Simulation summary

FeCoPd (space group P3m1, no. 156) / EAM (force field) / elastic stiffness c44 46.97 GPa / Poisson's ratio (Voigt–Reuss–Hill average) 0.356 / polycrystalline longitudinal sound velocity 4.942 km/s / shear sound speed (polycrystalline) 2.339 km/s / θ_D from the mean sound velocity 335.9 K
NbAs (space group P63/mmc, no. 194) / PET-OMAD-S (machine-learned potential) / elastic stiffness c44 167.1 GPa / Poisson's ratio (Voigt–Reuss–Hill average) 0.256 / polycrystalline longitudinal sound velocity 5.784 km/s / shear sound speed (polycrystalline) 3.312 km/s / θ_D from the mean sound velocity 423.8 K; vs measured: NbAs (Weyl semimetal phase, I41md): Debye temperature 450 K (single crystal, calorimetric, thermal relaxation calorimetry)
SnSi5Ge6 (space group P3m1, no. 156) / PET-MAD-S 1.6 (machine-learned potential) / elastic stiffness c44 36.67 GPa / Poisson's ratio (Voigt–Reuss–Hill average) 0.259 / empirically estimated Vickers hardness 6.308 GPa / polycrystalline longitudinal sound velocity 5.482 km/s / shear sound speed (polycrystalline) 3.129 km/s / θ_D from the mean sound velocity 366.5 K
Ba2TaIrO6 (space group P4/mmm, no. 123) / MACE-MPA-0 (machine-learned potential) / elastic stiffness c44 71.95 GPa / Poisson's ratio (Voigt–Reuss–Hill average) 0.303 / polycrystalline longitudinal sound velocity 5.399 km/s / shear sound speed (polycrystalline) 2.872 km/s / θ_D from the mean sound velocity 395.8 K
HfMoN2 (space group P-6m2, no. 187) / PET-OMAD-S (machine-learned potential) / elastic stiffness c44 57.56 GPa / Poisson's ratio (Voigt–Reuss–Hill average) 0.364 / polycrystalline longitudinal sound velocity 5.747 km/s / shear sound speed (polycrystalline) 2.659 km/s / θ_D from the mean sound velocity 385.8 K
wurtzite InP (space group P63mc) / GFN1-xTB (tight binding) / elastic stiffness c44 20.26 GPa / Poisson's ratio (Voigt–Reuss–Hill average) 0.335 / empirically estimated Vickers hardness 3.785 GPa / polycrystalline longitudinal sound velocity 4.724 km/s / shear sound speed (polycrystalline) 2.352 km/s / θ_D from the mean sound velocity 262.8 K; vs measured: InP (F-43m): Poisson's ratio 0.36, microindentation hardness 4.3 GPa (300 K), Debye temperature 425 K (quoted as acoustic-phonon Debye temperature, approximate); InP (zincblende, F-43m): longitudinal speed of sound 5.13 km/s (300 K), transverse speed of sound 3.1 km/s (300 K)
BaCaSn2O6 (space group P4/mmm, no. 123) / DFT (LDA) / elastic stiffness c44 73.53 GPa / Poisson's ratio (Voigt–Reuss–Hill average) 0.271 / polycrystalline longitudinal sound velocity 6.737 km/s / shear sound speed (polycrystalline) 3.773 km/s / θ_D from the mean sound velocity 528.9 K
wurtzite GaN (space group P63mc, no. 186) / GFN1-xTB (tight binding) / elastic stiffness c44 42.48 GPa / Poisson's ratio (Voigt–Reuss–Hill average) 0.270 / empirically estimated Vickers hardness 7.990 GPa / polycrystalline longitudinal sound velocity 5.599 km/s / shear sound speed (polycrystalline) 3.141 km/s / θ_D from the mean sound velocity 443.0 K; vs measured: C44 105 GPa (wurtzite), Poisson's ratio 0.18 (single crystal, 298 K), Vickers hardness 12 GPa (295 K), longitudinal speed of sound 7.799 km/s (single crystal, average of measured single-crystal elastic constants), transverse speed of sound 4.44 km/s (from the single-crystal elastic constants), Debye temperature 600 K (wurtzite)
Au (space group Fm-3m) / DFT-PBE / elastic stiffness c44 26.85 GPa; vs measured: C44 42 GPa (fcc, 298 K)
NaBiSSe (space group R3m, no. 160) / PET-OMAD-S+D3(BJ) (machine-learned potential) / elastic stiffness c44 31.77 GPa / Poisson's ratio (Voigt–Reuss–Hill average) 0.242 / polycrystalline longitudinal sound velocity 3.545 km/s / shear sound speed (polycrystalline) 2.069 km/s / θ_D from the mean sound velocity 238.3 K
Ga3P2As (space group P3m1, no. 156) / MACE-MPA-0 (machine-learned potential) / elastic stiffness c44 37.26 GPa / Poisson's ratio (Voigt–Reuss–Hill average) 0.274 / empirically estimated Vickers hardness 6.233 GPa / polycrystalline longitudinal sound velocity 5.488 km/s / shear sound speed (polycrystalline) 3.062 km/s / θ_D from the mean sound velocity 363.6 K
WCo2Al (space group P4/mmm) / MACE-MPA-0 (machine-learned potential) / elastic stiffness c44 149.3 GPa / Poisson's ratio (Voigt–Reuss–Hill average) 0.294 / polycrystalline longitudinal sound velocity 6.194 km/s / shear sound speed (polycrystalline) 3.344 km/s / θ_D from the mean sound velocity 481.5 K
Fe3PtPd (space group P4mm, no. 99) / MACE-MPA-0 (machine-learned potential) / elastic stiffness c44 100.7 GPa
SrAl2TiO6 (space group P4/mmm, no. 123) / MACE-MPA-0 (machine-learned potential) / elastic stiffness c44 89.60 GPa / Poisson's ratio (Voigt–Reuss–Hill average) 0.261 / polycrystalline longitudinal sound velocity 8.311 km/s / shear sound speed (polycrystalline) 4.724 km/s / θ_D from the mean sound velocity 722.6 K
Ag (space group Fm-3m, no. 225) / DFT (LDA) / elastic stiffness c44 58.19 GPa; vs measured: C44 46 GPa (fcc, single crystal)
Li2CdPb (space group Fm-3m, no. 225) / DFT-r2SCAN / elastic stiffness c44 35.66 GPa / Poisson's ratio (Voigt–Reuss–Hill average) 0.294